{"formula": "w-BN", "sg": "P63mc", "case": "-1% biaxial strain in the (10-10) plane", "xc": "HSE06@PBE", "theoretical minimum vertical band gap [eV]": 9.960, "measured": "BN (hexagonal (layered), P63/mmc): smallest direct gap = 6.42 eV (film, 300 K, photocurrent excitation spectroscopy)"}
{"formula": "monoclinic TaWMo2", "sg": "#10", "xc": "MACE-MPA-0 (machine-learned potential)", "Hill-averaged shear modulus G_H [GPa]": 115.6, "modulus of elasticity (Hill average) [GPa]": 309.4, "Poisson's ratio (Voigt–Reuss–Hill average)": 0.339, "longitudinal sound velocity v_l (polycrystalline) [km/s]": 5.793, "transverse wave speed c_T in a polycrystalline solid [km/s]": 2.861, "θ_D from elastic constants [K]": 376.6}
{"formula": "hexagonal La2O3", "sg": "P-3m1", "xc": "PBEsol", "theoretical E_gap [eV]": 3.78, "measured": "band gap = 5.8 eV (hexagonal)"}
{"formula": "hcp Re", "sg": "P63/mmc", "xc": "r2SCAN", "ρ × λ parallel to the c axis [10⁻¹⁶ Ω m²]": 4.574}
{"formula": "tetragonal ordered Cd0.5Zn0.5Te", "sg": "#115", "xc": "HSE06@PBE", "theoretical minimum vertical band gap [eV]": 1.731}
{"formula": "tetragonal AlB2N3", "sg": "#119", "xc": "PBE", "V/N [Å3/atom]": 7.4}
{"formula": "CsI", "sg": "Fm-3m", "xc": "PBEsol", "remark": "without LO-TO splitting", "top zone-centre optical mode [cm^-1]": 62, "measured": "CsI (Pm-3m): highest zone-centre phonon = 63.71 cm⁻¹ (measured phonon dispersion)"}
{"formula": "CsCl-type LaCd", "sg": "Pm-3m", "case": "at 1 GPa", "xc": "PBEsol", "stiffness matrix element C44 [GPa]": 38.25, "Poisson's ratio (Voigt–Reuss–Hill average)": 0.347}
{"formula": "ZrNi2Si2", "sg": "Fmmm", "xc": "LDA", "DOS near E_F (about ±0.4 eV) [states/eV per atom]": 0.588}
{"formula": "tetragonal ordered Cd0.5Zn0.5S", "sg": "#115", "xc": "PBEsol", "stiffness matrix element C33 [GPa]": 92.95, "stiffness matrix element C44 [GPa]": 33.69, "Poisson's ratio (Voigt–Reuss–Hill average)": 0.344, "longitudinal sound velocity v_l (polycrystalline) [km/s]": 4.713, "transverse wave speed c_T in a polycrystalline solid [km/s]": 2.299, "θ_D from elastic constants [K]": 274.9}
{"formula": "hexagonal Ti", "sg": "#191", "case": "-1% [1-100] uniaxial strain", "xc": "PBEsol", "DOS near E_F (about ±0.2 eV) [states/eV per atom]": 0.946, "Fermi-surface average of v_F [10⁵ m/s]": 2.335, "direction-averaged Drude plasma frequency [eV]": 3.319, "⟨ρλ⟩ (orientational average) [10⁻¹⁶ Ω m²]": 13.70, "strain-induced change in total energy [meV atom⁻¹]": 0.890, "uniaxial normal stress (compression negative) [GPa]": -1.651, "measured": "unstrained Ti (P63/mmc): plasma energy = 2.52 eV (Drude fit by eye to infrared optical constants)"}
{"formula": "AlB2-type NbB2", "sg": "P6/mmm", "case": "-0.5% uniaxial strain along [0001]", "xc": "r2SCAN", "V/N [Å3/atom]": 9.2}
{"formula": "CrC2", "sg": "P6222", "xc": "PBE", "DOS near E_F (about ±0.2 eV) [states/eV per atom]": 0.504}
{"formula": "rock-salt TiC", "sg": "#225", "case": "(001)-plane biaxial strain: -1.2%", "xc": "PBEsol", "theoretical density [g/cm^3]": 5.120, "mean distance to the closest neighbouring atom [Å]": 2.121, "smallest first-neighbour distance of carbon [Å]": 2.121, "longest C–X distance (X = first-shell neighbor) [Å]": 2.159, "(001) out-of-plane strain [%]": 0.560, "measured": "unstrained TiC (cubic, Fm-3m): density = 4.9 g/cm³"}
{"formula": "rock-salt ScSb", "sg": "#225", "xc": "r2SCAN", "remark": "without LO-TO splitting", "top zone-centre optical mode [cm^-1]": 209}
{"formula": "cubic CaCl2", "sg": "#225", "xc": "PBE+D3(BJ)", "V/N [Å3/atom]": 24.6, "measured": "CaCl2 (Pnnm): volume = 28.09 Å³/atom (diffraction)"}
{"formula": "trigonal ordered Ga0.5Al0.5N", "sg": "#156", "xc": "PBEsol", "theoretical minimum vertical band gap [eV]": 2.729}
{"formula": "GaAlAs2", "sg": "P3m1", "case": "+3.6% uniaxial strain along [0001]", "xc": "PET-OMAD-S (machine-learned potential)", "strain-induced change in total energy [meV atom⁻¹]": 11.54, "uniaxial normal stress (compression negative) [GPa]": 4.388}
{"formula": "tetragonal ordered Ge0.5Si0.5O2", "sg": "#82", "xc": "PBE0@PBE", "theoretical minimum vertical band gap [eV]": 7.636}
{"formula": "tetragonal HgAl2Te4", "sg": "#82", "xc": "PET-MAD-S 1.6 (machine-learned potential)", "average lattice thermal conductivity at room temperature [W m-1 K-1]": 1.988, "lattice contribution to the thermal conductivity normal to the c axis at room temperature [W m-1 K-1]": 2.015, "κ_L,c(300 K) [W m-1 K-1]": 1.933, "Tr(κ_L)/3 at room temperature with zero isotopic mass variance [W m-1 K-1]": 2.004}
{"formula": "tetragonal TaSiC2", "sg": "#115", "xc": "PBEsol", "E_form [eV/atom]": 0.21}
{"formula": "tetragonal MoCoCu2", "sg": "#99", "xc": "LDA", "DOS near E_F (about ±0.2 eV) [states/eV per atom]": 0.730, "Fermi-surface average of v_F [10⁵ m/s]": 3.182}
{"formula": "rock-salt TlBr", "sg": "#225", "xc": "LDA", "theoretical E_gap [eV]": 1.60, "measured": "TlBr (Pm-3m): band gap = 2.68 eV"}
{"formula": "tetragonal Ge2SiC", "sg": "#115", "case": "-3% [001] uniaxial strain", "xc": "PET-MAD-S 1.6 (machine-learned potential)", "strain-induced change in total energy [meV atom⁻¹]": 7.119, "uniaxial normal stress (compression negative) [GPa]": -4.495}